C10H6CoN6NaO8 (P-1): theory against experiment

Volume: expt.: 10.81 Å³/atom (293 K, diffraction) | calculated: r²SCAN+rVV10 10.3 Å³/atom